Calculated properties

| compound | space group | case | method | remark | result | lab value |
|---|---|---|---|---|---|---|
| AsI3 | Pnma | - | r2SCAN+rVV10 | - | V/N 39.6 Å^3/atom | AsI3 (R-3): volume 40.19 Å³/atom (diffraction) |
| EuScO3 | R-3 | - | r2SCAN | - | enthalpy of formation -3.42 eV atom⁻¹ | - |
| MnNiSi | P-62m | - | PBE | - | shear modulus G 81 GPa; E-modulus 208 GPa | - |
| CaHf(BO3)2 | P63/m | - | r2SCAN | - | V/N 11.4 Å^3/atom | - |
| Na2Fe5O8 | P-4 | - | r2SCAN | - | V/N 13.3 Å^3/atom | - |
| BaPbSb2 | P4/mmm | - | optB86b-vdW | - | calculated band-gap energy 0.00 eV | - |
| RhIrSi | Pnma | - | r2SCAN | - | V/N 13.4 Å^3/atom | - |
| EuIrSi | I41md | - | r2SCAN | - | shear modulus G 31 GPa; E-modulus 84 GPa | - |
| RaSnSe2 | Cm | - | vdW-DF-cx | - | V/N 31.9 Å^3/atom | - |
| Na2Sn(OH)6 | R-3 | - | r2SCAN+rVV10 | - | upper limit of the electrochemical stability window vs. Na 3.20 V; cathodic limit vs. Na 1.22 V; first-step Na extraction capacity 201 mAh/g; Na capacity of the first reduction step 134 mAh/g; width of the electrochemical stability window vs. Na 1.98 V | - |
| Li2ZnO2 | Fdd2 | - | HSE06 | - | calculated band-gap energy 4.25 eV | - |
| LiAuS | Fddd | - | PBE | - | V/N 19.5 Å^3/atom | volume 18.69 Å³/atom (153 K, diffraction) |
| ZnSe | - | - | PBE | - | magnetic moment 0.00 μ_B/atom | - |
| Cd3Ga12V2O24 | P1 | - | r2SCAN+U | the magnetic order is undecided | maximum magnetic moment on an individual atom 1.51 μB; spontaneous magnetization 0.00 T; ferromagnetic stabilization energy relative to the lowest competing magnetic order 0.0 meV per magnetic atom | - |
| La2Os2I | P63/mmc | - | r2SCAN+rVV10 | - | V/N 28.5 Å^3/atom | - |
| Co2FeS4 | Fd-3m | - | r2SCAN | the magnetic order is undecided | magnetic moment 0.00 μ_B/atom | - |
| Hg3As2O6 | P-31m | - | r2SCAN+rVV10 | - | magnetic moment 0.00 μ_B/atom | - |
| NaLiOs2O6 | R32 | - | r2SCAN | - | enthalpy of formation -1.42 eV atom⁻¹ | - |
| Na3YCu2Se4 | Pmma | - | HSE06 | - | enthalpy of formation -1.16 eV atom⁻¹ | - |
| SrCa5Sn3 | P3m1 | - | HSE06 | - | calculated band-gap energy 0.96 eV | - |
| MnFeCo | P4/nmm | - | r2SCAN | - | density 7.76 g/cm³; cohesive energy 4.20 eV atom⁻¹; N(EF) 0.59 per eV per atom | - |
| LuAlO3 | Imma | no spin | r2SCAN | - | V/N 9.9 Å^3/atom | - |
| Rb3La2Sb3 | Pmmn | - | HSE06 | - | calculated min. direct gap 1.00 eV | - |
| D022 VPd3 | I4/mmm | - | r2SCAN | - | density 10.60 g/cm³; formation energy ΔEcp relative to the most competing phases -17 meV per atom; cohesive energy 4.52 eV atom⁻¹; N(EF) 0.72 per eV per atom | - |